Computed values

PtSi (Fm3̄m, No. 225), at a pressure of 12 GPa
functional: DFT (PBEsol)
ρ: 12.57 g/cc
mean nearest-neighbour (NN) spacing: 2.452 angstrom
shortest interatomic distance involving Pt: 2.452 angstrom
experimental value: PtSi (Pnma) at ambient pressure: density = 12.4 g/cm³ (300 K)

ilmenite-type LiAsO₃ (R3̄, No. 148), under biaxial strain of +0.8% in the (0001) plane
functional: r2SCAN meta-GGA
theoretical energy band gap: 4.08 eV

NaNbO₃ (R3c, No. 161)
functional: MACE-MPA-0 (machine-learned potential)
V/N: 12.6 A^3/atom
experimental value: volume = 11.93 Å³/atom (84 K, diffraction)

CuPt-ordered In₀.₅Al₀.₅P, -3.6% (0001) biaxial strain, out-of-plane dimension fixed
functional: PW91
hole effective mass (harmonic mean over directions): 0.286 m0

ilmenite CdSnO3 (R-3), +0.8% uniaxial strain along [0001]
functional: PET-OMAD-S+D3(BJ) (machine-learned potential)
energy relative to the unstrained structure: 0.289 meV atom⁻¹
uniaxial stress (tension positive): 0.905 GPa

GaP
functional: r2SCAN meta-GGA
hole effective mass (harmonic mean over directions): 0.227 m0
experimental value: hole mass = 0.5 m_e (mean value)

Hf₂TiCr₂Ge₃ (Cmcm, No. 63)
functional: DFT (PBE)
ΔEf: -0.35 eV per atom

ordered Zr₀.₇₅Ti₀.₂₅S₂ (I4̄2m, No. 121)
functional: DFT (PBE)
remark: doubtful: it includes the strain energy of another functional's geometry
ΔEf: -1.29 eV per atom

RuIrGeSi (P4mm, No. 99), under biaxial strain of -1% in the (001) plane
functional: DFT-LDA
theoretical energy band gap: 0.00 eV

Ge4SSeTe2, sheet, +1% biaxial strain in its plane
functional: HSE06@PBE
electron affinity χ: 3.55 eV

Ba₂FeTaO₆ (P4/mmm, No. 123), -4.5% uniaxial deformation along [110]
functional: SCAN
remark: not the ground state
density of states within about 0.2 eV of the Fermi energy: 0.152 states/eV per atom
spin polarisation near the Fermi level: -69.93 %
max. atomic spin moment ms: 3.903 Bohr magnetons

ordered Mo₀.₅W₀.₅N (P3m1, No. 156)
functional: r2SCAN meta-GGA
ρ: 12.52 g/cc
mean nearest-neighbour (NN) spacing: 2.167 angstrom
lattice parameter along the a axis: 2.862 angstrom
c-axis length: 17.27 angstrom

AlB₃N₄ (Imm2, No. 44)
functional: r2SCAN meta-GGA
remark: doubtful
hole effective mass (harmonic mean over directions): 1.136 m0

NbFeSb half-Heusler
functional: GW (G0W0@PBE)
theoretical minimum direct band gap: 0.847 eV

Nb₂Mo₃Co₃ (Amm2, No. 38)
functional: r2SCAN meta-GGA
density of states within about 0.2 eV of the Fermi energy: 1.171 states/eV per atom

Cs₂LiMoF₆ (Fm3̄m, No. 225)
functional: HSE06@PBE
max. atomic spin moment ms: 2.446 Bohr magnetons